Computed values

Task: estimate the PW91 result for hexagonal C1 Ta1 (P-62m) (cell parameters taken from TaN).
Answer: D(E) averaged from about 0.2 eV below to about 0.2 eV above E_F 0.663 states/eV per atom

Task: estimate the PET-OMat-S (machine-learned potential) result for orthorhombic ordered PtGe0.5Si0.5 (Pmn2_1) (remark: without LO-TO splitting).
Answer: maximum zone-center phonon frequency (no LO-TO splitting) 385 cm^-1

In experiments on Al1 O4 P1 (α-quartz type, P3121), the Poisson's ratio is 0.09 (298 K, Hill average from single-crystal constants, ultrasonic pulse), the longitudinal speed of sound is 5.29 km/s (298 K, Hill average from single-crystal constants, ultrasonic pulse), the transverse speed of sound is 3.55 km/s (298 K, Hill average from single-crystal constants, ultrasonic pulse) and the Debye temperature is 492.5 K (298 K, from elastic constants, ultrasonic pulse).
Q: What does PBE+D3(BJ) give for tetragonal Al1 O4 P1 (I-4)?
A: The elastic modulus C33 is 66.01 GPa, the elastic modulus C44 is 19.10 GPa, the ν (Hill average) is 0.132, the v_L (polycrystal) is 4.771 km s⁻¹, the transverse sound velocity v_t of the polycrystalline aggregate is 3.107 km s⁻¹ and the elastic-constant Debye temperature T_D is 413.6 K.

Task: estimate the MACE-MPA-0 (machine-learned potential) result for In3AuSn (Cm) (-3% uniaxial strain along [010]) (remark: doubtful: it relaxed to a cell whose proportions differ from the given one's by over 8%).
Answer: average volume per atom 26 A^3/atom

Task: estimate the GGA-PBEsol result for LaScO3 (I4/mcm) (at 5 GPa).
Answer: volumetric change -2.791 %

Q: What does PET-OMat-S (machine-learned potential) give for monoclinic ordered AlAs0.5Sb0.5 (Cm)?
A: The E_f is -0.3 eV per atom.

Task: estimate the r²SCAN result for RuCo2NiSi8 (Cm).
Answer: D(E) averaged from about 0.4 eV below to about 0.4 eV above E_F 0.339 states/eV per atom

When Co1 Fe1 (CsCl type (B2), Pm-3m) is measured, the saturation moment per atom is 2.35 μB (atomically ordered).
Q: What does GGA-PBEsol give for tetragonal Co1 Fe1 (I4_1/amd)?
A: The magnetic moment per atom is 2.0 μB/atom.

Measurements on unstrained AgF (Fm-3m) find a zone-centre TO phonon of 176 cm⁻¹ (low temperature).
Q: What does LDA give for rocksalt AgF (Fm-3m) ([001] axis strained by +2.4%, remaining dimensions unchanged) (remark: without LO-TO splitting)?
A: The maximum zone-center phonon frequency (no LO-TO splitting) is 213 cm^-1.

Q: What does PET-OMat-S (machine-learned potential) give for tetragonal Au7 Fe1 (I4/mmm)?
A: The bulk modulus B_0 is 136 GPa.

Task: estimate the LDA result for Sr2BiNbO6 (Pmm2) (remark: doubtful).
Answer: hole effective mass (harmonic mean over directions) 1.137 m0

Q: What does GGA-PBEsol give for BaCaSn2O6 (P4/mmm)?
A: The E_f is -2.2 eV per atom.

Task: estimate the LDA result for tetragonal ordered Pt3Sb0.5P0.5 (I4mm) (remark: doubtful: it includes the strain energy of another functional's geometry).
Answer: E_f -0.1 eV per atom

Q: What does PET-OMAD-S (machine-learned potential) give for Mo2RuCuAl8 (Pmm2)?
A: The lowest Γ-point phonon frequency excluding acoustic modes (imaginary reported as negative) is 38.89 cm^-1.

Experimentally, Cu (Fm-3m) has a volume of 11.81 Å³/atom (diffraction).
Task: estimate the LDA result for cubic Cu (Fm-3m).
Answer: average volume per atom 11 A^3/atom

Q: What does GGA-PBE give for orthorhombic ordered Ta0.25Nb0.75Sb (Pmm2)?
A: The E_f is -0.1 eV per atom.

As measured, SiS2 (Ibam) at ambient pressure has a volume of 24.96 Å³/atom (diffraction).
Q: What does PET-OMAD-S+D3(BJ) (machine-learned potential) give for orthorhombic SiS2 (2 GPa)?
A: The average volume per atom is 20 A^3/atom.

In experiments on CdTe (F-43m), the volume is 34.01 Å³/atom (diffraction).
Q: What does GGA-PBEsol give for CdTe (P6422) (remark: doubtful)?
A: The average volume per atom is 30 A^3/atom.

Q: What does GGA-PBEsol give for trigonal C2 Ge1 Mo1 (P3m1) ([0001] axis strained uniaxially by +4.5%)?
A: The average volume per atom is 13 A^3/atom.

Q: What does MACE-MPA-0 (machine-learned potential) give for orthorhombic Ag1 Al1 Cu1 (Imm2) (remark: doubtful; without LO-TO splitting)?
A: The maximum zone-center phonon frequency (no LO-TO splitting) is 230 cm^-1.

Q: What does r2SCAN0 give for tetragonal Ge2 Mg1 O4 Sn1 (I4mm) (0.5 GPa)?
A: The calculated smallest direct gap is 2.950 eV.

Q: What does optB88-vdW give for Ge9SnSi2 (Cm) (+3% uniaxial strain along [010])?
A: The average volume per atom is 25 A^3/atom.

Q: What does GGA-PBEsol give for Hf2ZrTiO8 (C222) (+1.6% uniaxial strain along [001], other dimensions held)?
A: The strain energy per atom is 2.732 meV atom⁻¹ and the tension-positive uniaxial stress is 4.357 GPa.

Q: What does GGA-PBE give for hexagonal Pt5 Sr1 (P6/mmm)?
A: The calculated band gap is 0.0 eV.